trigonal tellurium (P3221, No. 154) was studied in PBEsol, where its cell volume per atom equals 32 Å³ per atom. In the lab, it shows a volume of 33.99 Å³/atom (diffraction).
Within GFN1-xTB (tight binding), GeSi3C (R3m, No. 160) is found to have a cell volume per atom of 18 Å³ per atom.
Within r2SCAN, rutile hafnia is found to have a cell volume per atom of 12 Å³ per atom. Measurements on HfO2 (P21/c) find a volume of 11.53 Å³/atom (diffraction).
ZrSi3Ge4 (P3m1, No. 156) was studied in SCAN, where its cell volume per atom equals 23 Å³ per atom.
Within PBE, SnAs2S2Te2 (I-4m2, No. 119) is found to have a cell volume per atom of 26 Å³ per atom.
Within PBEsol, TiSiO4 (P2) (+0.75% uniaxial strain along [010]) is found to have a cell volume per atom of 16 Å³ per atom.
Within PET-OMAD-S (machine-learned potential), ZrMoN2 (P-3m1, No. 164) (-1.5% biaxial strain parallel to (0001)) is found to have a cell volume per atom of 11 Å³ per atom.
Within PBEsol, Na2FeO3 (Cmc21) (+1% biaxial strain in the (001) plane) is found to have a cell volume per atom of 14 Å³ per atom.
Within PBEsol, 6R-calcium digermanide (R-3m, No. 166) is found to have a cell volume per atom of 23 Å³ per atom.
In6Te7 (P21/m, No. 11) (at 2 gigapascals) was studied in MACE-MPA-0 (machine-learned potential), where its cell volume per atom equals 30 Å³ per atom.
Within LDA, tetragonal pentatungsten trisilicide (-1% [001] uniaxial strain) is found to have a cell volume per atom of 14 Å³ per atom.
Within rigid-ion Morse (force field), Mg5ZnO6 (P31m) (+2% biaxial strain in the (10-10) plane) is found to have a cell volume per atom of 12 Å³ per atom.
Within PET-OMAD-S (machine-learned potential), face-centered cubic cadmium metal is found to have a cell volume per atom of 21 Å³ per atom. As measured, Cd (P63/mmc) has a volume of 21.59 Å³/atom (diffraction).
Hf2WTiO8 (Cmmm, No. 65) was studied in LDA, where its cell volume per atom equals 11 Å³ per atom.
Within GFN1-xTB (tight binding), Ga2PAs (Pmn21, No. 31) is found to have a cell volume per atom of 23 Å³ per atom.
Within MACE-MPA-0+D3(BJ) (machine-learned potential), Cs2SrV4O12 (P4/mmm, No. 123) (+3% [001] uniaxial strain) is found to have a cell volume per atom of 20 Å³ per atom. In experiments on unstrained Cs2SrV4O12 (P4/mmm), the volume is 18.40 Å³/atom (diffraction).
Within PBE, Ba2PCl (R-3m, No. 166) (+3% [1-100] uniaxial strain) is found to have a cell volume per atom of 37 Å³ per atom. As measured, unstrained Ba2PCl (R-3m) has a volume of 35.15 Å³/atom (diffraction).
Within SevenNet-0 (machine-learned potential), MoIr (R-3m, No. 166) (+3% biaxial strain parallel to (0001)) is found to have a cell volume per atom of 16 Å³ per atom. When unstrained MoIr (Pmma) is measured, the volume is 14.64 Å³/atom (diffraction).
AIS (P3m1, No. 156) was studied in PET-OMat-S (machine-learned potential), where its cell volume per atom equals 26 Å³ per atom. In experiments on AgInS2 (R-3m), the volume is 19.76 Å³/atom (diffraction).
Cu2In (Amm2, No. 38) was studied in PET-OMat-S (machine-learned potential), where its cell volume per atom equals 16 Å³ per atom.
Within PET-OMat-S (machine-learned potential), In3GaAl2N6 (P3m1) (+1.5% biaxial strain in the (10-10) plane) is found to have a cell volume per atom of 14 Å³ per atom.
CaMgGe (F-43m, No. 216) was studied in SevenNet-0 (machine-learned potential), where its cell volume per atom equals 26 Å³ per atom.
HfZr2SiO8 (I-4, No. 82) (at 10 gigapascals) was studied in PBE, where its cell volume per atom equals 10 Å³ per atom.
TaW3S8 (Pmm2, No. 25) was studied in GFN1-xTB (tight binding), where its cell volume per atom equals 17 Å³ per atom.
Within PBEsol, copper gallium disulfide (R-3m, No. 166) (+3% biaxial strain parallel to (0001)) is found to have a cell volume per atom of 16 Å³ per atom. Experimentally, unstrained CuGaS2 (I-42d) has a volume of 18.75 Å³/atom (diffraction).
Within rev-vdW-DF2, BePb4SSe4 (I4mm, No. 107) (at 1.5 gigapascals) is found to have a cell volume per atom of 26 Å³ per atom.
Na3As (P63/mmc) was studied in LDA, where its cell volume per atom equals 23 Å³ per atom. When it is measured, the volume is 25.17 Å³/atom (diffraction).
nickel monosulfide (P4/nmm, No. 129) was studied in PBE+D3(BJ), where its cell volume per atom equals 16 Å³ per atom. In experiments on NiS (R3m), the volume is 14.02 Å³/atom (diffraction).
B20 cobalt monosilicide (P213, No. 198) (+2.4% biaxial strain parallel to (001)) was studied in GFN1-xTB (tight binding), where its cell volume per atom equals 12 Å³ per atom.
CaIrSi3 (I4mm, No. 107) was studied in MACE-MPA-0 (machine-learned potential), where its cell volume per atom equals 18 Å³ per atom.
Sn2PbSi (R3m, No. 160) was studied in LAK, where its cell volume per atom equals 35 Å³ per atom.
water (P42nm, No. 102) was studied in LDA, where its cell volume per atom equals 5 Å³ per atom. Experiment gives H2O (R-3) a volume of 8.45 Å³/atom (diffraction).